In the lab, unstrained Co2MnGa (L21, Fm-3m) shows an ordered moment of 3 μB (for Mn). DFT (PBE) gives Heusler Co2MnGa (space group Fm-3m) (-1.5% uniaxial strain along [110]) an electronic DOS in a window of about ±0.2 eV centered on the Fermi energy of 0.580 states/eV per atom, a ⟨v_F⟩ of 1.937 10⁵ m/s, a spin polarization near E_F of 68.94 %, a maximum spin magnetic moment on a single atom of 2.733 Bohr magnetons, an elastic strain energy of 1.810 meV atom⁻¹ and a tension-positive uniaxial stress of -3.382 GPa. rSCAN predicts that cubic LaZn (space group #221) has an electronic DOS in a window of about ±0.2 eV centered on the Fermi energy of 0.998 states/eV per atom, a ⟨v_F⟩ of 4.194 10⁵ m/s, a VRH shear modulus G of 27.09 GPa, a Hill Young's modulus E_H of 68.59 GPa, a c11 of 71.83 GPa and a c12 of 37.30 GPa. DFT (PBEsol) gives trigonal CuPtSn2 (space group #164) an electronic DOS in a window of about ±0.2 eV centered on the Fermi energy of 0.358 states/eV per atom and a ⟨v_F⟩ of 9.484 10⁵ m/s. PW91 predicts that SbFeO3 (space group R3c) (spins ferromagnetic) has an electronic DOS in a window of about ±0.2 eV centered on the Fermi energy of 0.713 states/eV per atom, a spin polarization near E_F of -65.19 % and a maximum spin magnetic moment on a single atom of 2.080 Bohr magnetons. DFT-LDA predicts that TiCrC2 (space group R-3m) (+1% biaxial strain in the (0001) plane) has an electronic DOS in a window of about ±0.2 eV centered on the Fermi energy of 0.534 states/eV per atom and a ⟨v_F⟩ of 2.725 10⁵ m/s. DFT (PBEsol) gives orthorhombic CGe3Si4 (space group #38) an electronic DOS in a window of about ±0.2 eV centered on the Fermi energy of 0.135 states/eV per atom. Measurements on AlNi (Pm-3m) find a shear modulus of 71.5 GPa (polycrystal, 295 K). Measurements on AlNi (B2, Pm-3m) find a Young's modulus of 206 GPa. DFT (PBE) gives rhombohedral AlNi (space group #166) (started as CuPt type) an electronic DOS in a window of about ±0.2 eV centered on the Fermi energy of 0.402 states/eV per atom, a ⟨v_F⟩ of 6.262 10⁵ m/s, a VRH shear modulus G of 60.93 GPa, a Hill Young's modulus E_H of 160.0 GPa, a c11 of 218.6 GPa and a c12 of 98.66 GPa. LAK predicts that hexagonal CuRu (space group #187) (on the lattice of CoCu) has an electronic DOS in a window of about ±0.2 eV centered on the Fermi energy of 0.937 states/eV per atom and a ⟨v_F⟩ of 4.752 10⁵ m/s.